At the r2SCAN level, N4SiSn2 (No. 74) shows an E_form of -0.18 eV atom⁻¹.

At the OFR2 level, NbV4Ru (Amm2) (remark: doubtful: it includes the strain energy of another functional's geometry) shows an E_form of -0.17 eV atom⁻¹.

At the mBEEF level, AuMgY2 (No. 123) (remark: doubtful: it includes the strain energy of another functional's geometry) shows an E_form of -0.60 eV atom⁻¹.

According to optB88-vdW, ordered ZnTe0.6Se0.4 (No. 5) (remark: doubtful: it includes the strain energy of another functional's geometry) has an E_form of -0.54 eV atom⁻¹.

At the WC level, Ba2Si (No. 62) (remark: doubtful: it includes the strain energy of another functional's geometry) shows an E_form of -0.48 eV atom⁻¹. In the lab, it shows a formation enthalpy of -107 kJ/mol, or -0.371 eV/atom (powder, Knudsen effusion vapour pressures).

At the LDA level, MoNi2 (I4/mmm) (remark: doubtful: it includes the strain energy of another functional's geometry) shows an E_form of -0.02 eV atom⁻¹.

According to HSE06, YSc3Ge8 (C222) has an E_form of -0.39 eV atom⁻¹.

According to HSE06, Ta3Pd2 (I4/mmm) has an E_form of -0.40 eV atom⁻¹.